First-principles data

LiPCrO4 in Pnma; r2SCAN; largest spin moment on one atom: 3.730 μB
CdCr4O12Sb3 in Im-3, #204; r2SCAN; largest spin moment on one atom: 2.780 μB
Pt2SeTe5Ti in P3m1, #156; HSE06; largest spin moment on one atom: 0.483 μB
lithium manganese(III) oxide in P2/c, #13, [001]–[010] shear strain: +3%; PBE; largest spin moment on one atom: 3.443 μB; energy relative to the unstrained cell: 1.551 meV/atom; shear stress: 1.756 GPa [experiment: LiMnO2 (Pmmn): ordered moment = 3.69 μB (for Mn, at 11 K, by neutron diffraction, on a powder)]
vanadium chromium chloride (VCrCl6), 2D form, isotropic in-plane strain of +3%; PBEsol; largest spin moment on one atom: 2.878 μB; energy relative to the unstrained cell: 8.210 meV/atom; mean in-plane stress, positive in tension: 1.190 N/m
Co3Ge2Hf3Si in P-6, #174; r2SCAN (remark: doubtful); largest spin moment on one atom: 0.521 μB
intermetallic TiCoNi2 in Amm2, #38; PBE; largest spin moment on one atom: 0.780 μB
titanium niobium oxide (TiNbO4) in P-4m2, #115; HSE06; largest spin moment on one atom: 0.581 μB
cerium hexaboride in Pm-3m, #221, uniaxial strain ε = -0.5% along [111]; PBE; largest spin moment on one atom: 0.683 μB; energy relative to the unstrained cell: 0.165 meV/atom; uniaxial stress, positive in tension: -0.968 GPa [experiment: unstrained CeB6 (CaB6 type, Pm-3m): ordered moment = 0.7 μB (for Ce, 1.3 K)]
intermetallic BaNi3Tl6 in Cmcm, #63; PBE; largest spin moment on one atom: 0.000 μB
cobalt nickel oxide (CoNi5O6) in P-3m1, #164, biaxially strained by +1.2% in the (0001) plane; SCAN; largest spin moment on one atom: 2.584 μB
Cu2O8SSe in Amm2, #38, biaxially strained by -1% in the (001) plane; PBE; largest spin moment on one atom: 0.788 μB
magnesium scandium chromium oxide (Mg4ScCrO7) in P63/mmc, #194; r2SCAN; largest spin moment on one atom: 2.890 μB
iron zinc oxide (Fe11ZnO16) in P-4m2, #115; PBE+U; largest spin moment on one atom: 4.320 μB
cesium manganese iodide in P63/mmc, #194; PBE; largest spin moment on one atom: 4.224 μB [experiment: ordered moment = 3.7 μB (for Mn, at a low temperature, by neutron scattering)]
rubidium europium niobium oxide (Rb2EuNb2O7) in I4/mmm, #139; PBE+U; largest spin moment on one atom: 6.640 μB
EuAgAs in P63/mmc; HSE06; largest spin moment on one atom: 6.721 μB
silver chromium hafnium sulfide (AgCrHfS4) in P2/m, #10; PBEsol; largest spin moment on one atom: 2.764 μB
Pb2FeO3F in P4/nmm; r2SCAN; largest spin moment on one atom: 3.990 μB
vanadium iron oxide (VFe5O8) in C2/m, #12; PBE+U; largest spin moment on one atom: 4.270 μB
rubidium cadmium nickel fluoride (Rb2Cd3NiF10) in P-1, #2; r2SCAN; largest spin moment on one atom: 1.760 μB
calcium manganese oxide (CaMn2O3) in P21/m, #11; r2SCAN; largest spin moment on one atom: 4.330 μB
intermetallic Dy2IrNi in Fm-3m, #225, uniaxial strain ε = +1% along [001]; PBEsol; largest spin moment on one atom: 4.691 μB
lead iron niobium oxide (Pb2FeNbO6) in Pmm2, #25, ↑↓↑↓ spin stacking of (001) planes; HSEsol; largest spin moment on one atom: 4.181 μB [experiment: PbFe0.5Nb0.5O3 (alloy, rhombohedral perovskite, R3): ordered moment = 0.8 μB (polycrystal, for Fe, 77 K, neutron diffraction)]
cubic perovskite strontium cobaltite, ↑↓↑↓ spin stacking of (111) planes; PBE; largest spin moment on one atom: 1.723 μB; energy relative to the ferromagnetic start: 319.3 meV per Co atom [experiment: SrCoO3 (cubic perovskite, Pm-3m): ordered moment = 2.5 μB (single crystal, for Co, high-pressure synthesis)]
lithium titanium manganese oxide (Li4Ti3Mn5O16) in Cm, #8; PBE+U; largest spin moment on one atom: 4.410 μB
manganese zinc sulfide (MnZn2S3) in I-4m2, #119; PBEsol; largest spin moment on one atom: 3.748 μB
scandium iron oxide (Sc2Fe4O9) in P21/c, #14; r2SCAN; largest spin moment on one atom: 4.050 μB
calcium nickel manganese oxide (CaNiMn3O8) in R-3m, #166; r2SCAN; largest spin moment on one atom: 2.960 μB
silver chromium disulfide in R3m, #160, ε = +1.5% along [1-100], all other strain components zero; PBEsol; largest spin moment on one atom: 2.846 μB; energy relative to the unstrained cell: 1.404 meV/atom; uniaxial stress, positive in tension: 1.864 GPa [experiment: AgCrS2 (R3m): ordered moment = 2.66 μB (for Cr, at 1.5 K, by neutron diffraction, on a powder)]
intermetallic MnFe2Al in I4/mmm, #139; WC; largest spin moment on one atom: 2.246 μB
MgCoO2 in Pmmm; LDA; largest spin moment on one atom: 2.215 μB